DFT results

According to PET-OMat-S (machine-learned potential), tetragonal RuCuAl4 (I422) (remark: doubtful: the cell is unstable against strain in DFT) has a bulk modulus B of 76 GPa.
At the PET-OMat-S+D3(BJ) (machine-learned potential) level, monoclinic ZrSnS4 (P2/m) shows a bulk modulus B of 40 GPa.
According to PET-MAD-S 1.6 (machine-learned potential), TaNbP2 (Imm2) has a bulk modulus B of 170 GPa.
At the PET-OMat-S (machine-learned potential) level, orthorhombic Mg3SbAs (Cmme) shows a bulk modulus B of 43 GPa.
According to PET-OMAD-S (machine-learned potential), trigonal AlIn5P6 (P31m) has a bulk modulus B of 67 GPa.
According to PET-OMat-S (machine-learned potential), rhombohedral Hf2CoCuGe2 (R3m) has a bulk modulus B of 132 GPa.
At the DFT (PBE) level, hexagonal TaP (P-6m2) shows a bulk modulus B of 203 GPa. Experiment gives TaP (I41md) a bulk modulus of 225 GPa (synchrotron XRD in a diamond anvil cell).
At the PET-OMat-S (machine-learned potential) level, orthorhombic HfTiGe2Si2 (F222) shows a bulk modulus B of 121 GPa.
At the PET-OMAD-S (machine-learned potential) level, cubic Ge5C3 (P-43m) shows a bulk modulus B of 132 GPa.
According to SevenNet-0 (machine-learned potential), tetragonal Hf2ZrCN2 (I4mm) has a bulk modulus B of 239 GPa.
According to DFT (PBE), trigonal InGa2Al3P6 (P31m) has a bulk modulus B of 77 GPa.
According to SevenNet-0 (machine-learned potential), ScAlN2 (P4/mmm) has a bulk modulus B of 243 GPa.